Formula; Space group; Case; observed; Functional; Volume [Å³ per atom]
Pb2SnSTe2; P3m1; (0001)-plane biaxial strain: -1.6%; -; DFT-LDA; 28.7
Ta3MoV2C6; P4mm; -; -; GGA-PBEsol; 10.2
In3Al3NP5; P3m1; under 1.5 GPa pressure; -; DFT-LDA; 20.4
YSH; P63/mmc; -1% biaxial strain in the (11-20) plane; -; r²SCAN; 15.0
SrLaIr; Cmcm; -; -; HSEsol; 32.1
BaMg4Sn2Si; P4/mmm; -; -; HSE; 26.2
HfSnS2Se2; Cm; -3% [001] uniaxial strain; -; rVV10; 25.0
Ti2MoAl5; Pmm2; -; -; r2SCAN+rVV10; 15.4
AuGa4AlSb6; P3m1; -; -; r2SCAN+D3(BJ)+SOC; 28.4
TaCoGe; P4/nmm; -; -; HISS; 13.6
BN; Fmm2; (010)-plane biaxial strain: +1%; unstrained BN (F-43m): volume 5.91 Å³/atom (diffraction); r2SCAN+rVV10; 9.0
CdGeP2 chalcopyrite; -; -; volume 22.15 Å³/atom (diffraction); HSE; 22.5
MgAlIn2; I-4m2; (001)-plane biaxial strain: -1.5%; -; LAK; 22.3
TaIr; I4_1/amd; -; TaIr (Pmma): volume 15.47 Å³/atom (diffraction); r2SCAN+rVV10; 15.9
Sr2AgAl; Fm-3m; -; -; GGA-PBEsol; 29.1
Ir3Ga; Cmmm; -; -; vdW-DF-cx; 14.2
Ta6NiPt; Pm-3; -; -; EAM (force field); 17.4
Sc2AlSi2; Immm; -; -; HSE; 17.4
Cu; Fm-3m; -1% uniaxial strain along [001]; unstrained Cu (Fm-3m): volume 11.58 Å³/atom (diffraction); GGA-PBEsol; 11.3
Mg2GeO4; P-3m1; -; Mg2GeO4 (Fd-3m): volume 10.01 Å³/atom (diffraction); rigid-ion Morse (force field); 11.4
CuAl4; I4/mmm; -; -; DFT-LDA; 14.5
Ba3CuAg2O6; C2/m; -; -; MACE-MPA-0 (machine-learned potential); 17.0
ordered Mg0.25Hg0.25Zn0.5S; P-4m2; -; -; HISS; 21.7
MoRu3Cu2; P4/mmm; -; -; optB88-vdW; 13.7
K2AlH5; P4/mmm; -; -; vdW-DF3-opt1; 14.9
V6AlGa; Pm-3; -; -; GGA-PBEsol; 13.3
BeZn4Se2Te3; Cm; -; -; r²SCAN; 24.9
MoNi2; P6/mmm; -; -; MACE-MPA-0 (machine-learned potential); 12.3
VCrNi8; P4/m; -; -; optB88-vdW; 11.0
Ga2NAs; P3m1; +0.5% biaxial strain in the (0001) plane; -; PET-MAD-S 1.6 (machine-learned potential); 16.8
Ti3Ta3C2N4; P3m1; -; -; r2SCAN+SOC; 10.3
CaTe; P6_3/mmc; +1% [1-100] uniaxial strain; unstrained CaTe (Fm-3m): volume 31.93 Å³/atom (diffraction); r²SCAN; 33.1